Computed values

| Crystal | Space group | System | experiment | Method | Remark | Result |
|---|---|---|---|---|---|---|
| tetragonal hafnium zirconium selenide HfZrSe4 | I-4m2 | - | - | PET-OMat-S (machine-learned potential) | - | volume 27.1 Å³/atom |
| rhombohedral SnSiGe2 | R3m | - | - | r²SCAN | - | formation energy 0.09 eV/atom |
| monoclinic scandium orthotantalate | P2_1 | -0.5% [100] uniaxial strain | - | PBE | doubtful | hole mass (harmonic mean over directions) 3.247 m_e |
| orthorhombic hafnium molybdenum nitride HfMo3N4 | Cmmm | - | - | LDA | - | density of states within about 0.2 eV of the Fermi level 0.679 states/eV per atom |
| trigonal hafnium zirconium titanium nitride HfZrTiN3 | P3m1 | - | - | PBE | - | density of states within about 0.2 eV of the Fermi level 0.357 states/eV per atom; Drude plasma energy (mean over directions) 6.774 eV; Drude plasma energy (in the basal plane) 6.792 eV; Drude plasma energy (along c) 6.739 eV; resistivity times mean free path, ρλ (mean over directions) 8.314 10⁻¹⁶ Ω m²; resistivity times mean free path, ρλ (in the basal plane) 7.968 10⁻¹⁶ Ω m² |
| Au | Im-3m | - | Au (Fm-3m): volume 16.96 Å³/atom (diffraction) | AM05 | - | volume 17.3 Å³/atom |
| diopside (calcium magnesium disilicate) | C2/c | - | - | r²SCAN | - | mean distance from the Mg site to its 6 nearest neighbours 2.078 Å |
| orthorhombic CdZnSSe | Pmm2 | external pressure of 1 GPa | - | PBEsol | - | hole mass (harmonic mean over directions) 0.240 m_e |
| Ca5As3H | P63/mcm | -2% biaxial strain in the (0001) plane | - | PBEsol | - | volume 21.6 Å³/atom |
| tetragonal niobium monoarsenide | I4_1md | - | highest zone-centre phonon 268.2 cm⁻¹ (non-centrosymmetric body-centred tetragonal (NbAs type), single crystal, 300 K, polarized micro-Raman) | PBE | without LO-TO splitting | highest zone-center phonon frequency 257 cm-1 |
| monoclinic Ge3Si3N8 | C2 | - | - | SevenNet-l3i5 (machine-learned potential) | - | volume 10.6 Å³/atom |
| Hf2S2SeTe | - | two-dimensional (2D) nanosheet | - | r²SCAN | - | ionization energy 4.97 eV |
| Hf8C5 | R-3m | +2% biaxial strain in the (0001) plane | - | LDA | - | density of states within about 0.4 eV of the Fermi level 0.420 states/eV per atom |
| CoCuAl2 | P4/mmm | - | - | PBE | without LO-TO splitting | highest zone-center phonon frequency 356 cm-1 |
| tetragonal yttrium molybdenum silicide YMoSi | P4/nmm | - | - | SevenNet-0 (machine-learned potential) | - | volume 19.6 Å³/atom |
| trigonal TaSiC2 | P3m1 | - | - | MACE-MPA-0 (machine-learned potential) | - | bulk modulus 169 GPa |